Calculated properties

1. lithium europium sulfide LiEuS2 (R-3m): the free ion's multiplets free-ion μ_eff of the f ion at room temperature 3.1 μB
2. La2BeSi3O10 (P3_2): DFT-r2SCAN mass per unit volume 4.48 g/cm3, formation energy with respect to competing phases 9 meV atom⁻¹, atomisation energy per atom 6.71 eV/atom
3. BaGaSiH (P3m1): DFT-HSE06 V/N 20.7 Å³ per atom [experiment: volume 21.11 Å³/atom (diffraction)]
4. thallium manganese chloride TlMnCl3 (Pnma): r2SCAN+U formation energy per atom -1.48 eV/atom
5. LiScGe2O6 (R-3): DFT-r2SCAN formation energy per atom -2.35 eV/atom
6. sodium lutetium gold oxide Na3Lu5Au2O10 (R-3m), gap: HSE06, wavelength: 589, thickness: 500: r2SCAN with independent particles and HSE06's gap high-frequency dielectric constant ε_∞ in the independent-particle approximation 4.36
7. colquiriite-type LiCaCoF6, element: Li: DFT-r2SCAN average lithium binding energy E_b 5.09 eV/atom, mean deinsertion voltage from the starting composition to the Li-free host 5.09 V, volume change upon lithium uptake relative to the lithium-free structure -2.8 %, energy of the fully Li-extracted structure relative to competing phases 26 meV atom⁻¹, theoretical gravimetric energy density (Li-ion cathode) 620 Wh/kg
8. Ce-Rh-Tl compound CeRhTl5 (P4/mmm): DFT-r2SCAN (remark: the magnetic order is undecided) maximum local magnetic moment 1.04 μB, magnetization 0.07 T, unsigned degree of spin polarisation at E_F 24 %